{"compound": "Zn2SSe", "space_group": "R3m", "method": "Stillinger-Weber (force field)", "volume per atom [A^3/atom]": 21.4}
{"compound": "skippenite (Bi2Se2Te)", "space_group": "#166", "method": "rev-vdW-DF2", "volume per atom [A^3/atom]": 30.8, "measured": "volume 29.43 Å³/atom (diffraction)"}
{"compound": "MgHg5Se4Te2", "space_group": "P31m", "method": "AM05", "volume per atom [A^3/atom]": 30.0}
{"compound": "Ca2Co3Au", "space_group": "R-3m", "method": "PBEsol", "volume per atom [A^3/atom]": 16.2}
{"compound": "Ga2Au2Ba", "space_group": "#139", "system": "+0.75% uniaxial deformation along [001]", "method": "LDA", "volume per atom [A^3/atom]": 22.0}
{"compound": "AlIn2Ti3", "space_group": "#123", "method": "HSEsol", "volume per atom [A^3/atom]": 17.4}
{"compound": "AuCuBa2", "space_group": "#194", "system": "-0.75% uniaxial deformation along [1-100]", "method": "PBEsol", "volume per atom [A^3/atom]": 35.9}
{"compound": "Au2GeO3", "space_group": "#9", "method": "MACE-MPA-0+D3(BJ) (machine-learned potential)", "volume per atom [A^3/atom]": 15.4}
{"compound": "fluorite-type CoSi2", "space_group": "#225", "system": "-1% isotropic strain within the (111) plane", "method": "CHGNet 0.3.0 (machine-learned potential)", "volume per atom [A^3/atom]": 12.8, "measured": "unstrained CoSi2 (Fm-3m): volume 12.87 Å³/atom (diffraction)"}
{"compound": "α-rhombohedral B", "system": "-1.2% isotropic strain within the (0001) plane", "method": "OFR2", "volume per atom [A^3/atom]": 7.1, "measured": "unstrained B (R-3m): volume 7.32 Å³/atom (diffraction)"}
{"compound": "NbTi3N4", "space_group": "#221", "method": "r2SCAN", "volume per atom [A^3/atom]": 9.9}
{"compound": "Au2CuVTe4", "space_group": "P-42m", "method": "r2SCAN+SOC", "volume per atom [A^3/atom]": 28.6}
{"compound": "AlOsMoLi", "space_group": "#216", "method": "HSE12s", "volume per atom [A^3/atom]": 13.5}
{"compound": "ZnRh2Mo", "space_group": "#47", "method": "r2SCAN-L", "volume per atom [A^3/atom]": 14.3}
{"compound": "FeCaSrBaO5", "space_group": "#44", "system": "P = 4 GPa", "method": "HSE06", "volume per atom [A^3/atom]": 13.4}
{"compound": "ordered ReS0.75Se1.25", "space_group": "#156", "method": "LDA", "volume per atom [A^3/atom]": 17.9}
{"compound": "Hf2Si", "space_group": "I4/mcm", "system": "+2% uniaxial strain along [110]", "method": "M06-SX", "volume per atom [A^3/atom]": 18.7}
{"compound": "CuNiHf4", "space_group": "#123", "method": "HSE06", "volume per atom [A^3/atom]": 18.5}
{"compound": "In7N2P4As", "space_group": "#160", "method": "r2SCAN+D3(BJ)-ATM", "volume per atom [A^3/atom]": 22.8}
{"compound": "SrHSCl", "space_group": "#186", "method": "PBEsol", "volume per atom [A^3/atom]": 26.3}
{"compound": "Pd3Au3Cu3InSn2", "space_group": "P-1", "method": "PBEsol", "volume per atom [A^3/atom]": 15.9}
{"compound": "B4PAs2Sb", "space_group": "#25", "method": "GFN1-xTB (tight binding)", "volume per atom [A^3/atom]": 13.6}
{"compound": "Ir2CaO6", "space_group": "#162", "method": "PBEsol", "volume per atom [A^3/atom]": 12.7}
{"compound": "SrBa2O3", "space_group": "#164", "method": "PBEsol", "volume per atom [A^3/atom]": 19.4}